1. Pt (Fm-3m), +2% uniaxial strain along [111]: GGA-PBEsol volume 15.1 Å³/atom [lab value: unstrained Pt (Fm-3m): volume = 15.09 Å³/atom (diffraction)]
2. MgZnO2 (P4/nmm, tetragonal), SL with (m, n) = (4, 4): evGW@r2SCAN calculated bandgap 4.52 eV [lab value: MgZnO2 (alloy, P63mc): band gap = 4.5 eV (film)]